DFT results

Formula & Space group & System & Functional & Remark & Result & measured \\
\hline
Sc$_5$RhGa$_4$ intermetallic & P4/mmm & - & GAM & doubtful & DOS within ~0.2 eV of E$_F$ 0.500 states/eV per atom & - \\
LaIrGe$_2$Si & I4mm & (1 0 0) surface plane, t$_{film}$ = 8.8 Å & MS0 & - & work function Φ 4.17 eV & - \\
Mg$_5$Ag$_5$Zn$_2$ intermetallic & C2/m & - & r2SCAN meta-GGA & - & DOS within ~0.4 eV of E$_F$ 0.292 states/eV per atom & - \\
BaSr2Au6 & P6/mmm & (10-10) surface, 21.4 Å film & DFT (PBEsol) & - & calculated band gap 0.00 eV & - \\
Ga$_6$PAs$_5$ & Pm & substitutional Sn impurity at the As site (site 3 of 5), 1/10 substitution & GAM & doubtful: it includes the strain energy of another functional's geometry & ΔE$_{sub}$ 1.68 eV & - \\
Sr3Au2Sn2Pb2 & Cm & - & rVV10 & doubtful: it includes the strain energy of another functional's geometry & heat of formation -0.56 eV atom⁻¹ & - \\
AgGaS2 & Pmn21 & (100) surface, 3.9 Å film & r2SCAN meta-GGA & - & ionisation energy 5.82 eV & - \\
BeCu$_2$GeTe$_4$ & I$\bar{4}$ & - & r²SCAN0 & - & calculated largest energy gap near the Fermi level 1.601 eV; calculated energy separation between the highest filled and lowest empty states 1.601 eV & - \\
Ni$_6$ZnAl$_8$ intermetallic & R$\bar{3}$ & - & r²SCAN+rVV10 & - & DOS within ~0.4 eV of E$_F$ 0.300 states/eV per atom & - \\
niobium arsenide NbAs$_2$ & C2/m & (1 0 0) surface plane, t$_{film}$ = 8.1 Å & DFT-LDA & - & calculated band gap 0.00 eV & bulk NbAs2 (C2/m): band gap 0 eV (a metal, no gap) \\
scandium zinc aluminum germanide Sc$_3$ZnAl$_3$Ge$_2$ & P31m & substitutional Sn impurity at the Ge site, 1/6 substitution & DFT-LDA & doubtful: it includes the strain energy of another functional's geometry & ΔE$_{sub}$ 0.79 eV & - \\
ordered Hf$_{0.5}$Zr$_{0.5}$N & P6$_3$/mmc & (11$\bar{2}$0) surface plane, t$_{film}$ = 4.8 Å & DFT (PBEsol) & - & DOS within ~0.2 eV of E$_F$ 0.563 states/eV per atom & - \\
MgAlGaSe$_2$Te$_2$ & C2 & - & DFT (PBEsol) & - & B$_0$ 33 GPa & - \\
MgZn7O8 & R3m & - & HSE06 hybrid DFT & - & calculated largest energy gap near the Fermi level 2.576 eV; calculated energy separation between the highest filled and lowest empty states 2.576 eV & - \\
strontium iridium oxide Sr$_4$IrO$_6$ & R$\bar{3}$c & substitutional Sn impurity at the Ir site, 1/4 substitution & r2SCAN meta-GGA & - & cell length a 9.792 angstrom; c lattice constant 11.89 angstrom; doped-site bond distance d$_{avg}$, averaged over the 6 nearest neighbours 2.098 angstrom; lattice volume change on a per-atom basis 1.199 % & - \\
tantalum cobalt phosphide Ta$_4$CoP & P4/mcc & - & SevenNet-l3i5 (machine-learned potential) & - & V/N 15.8 A^3/atom & - \\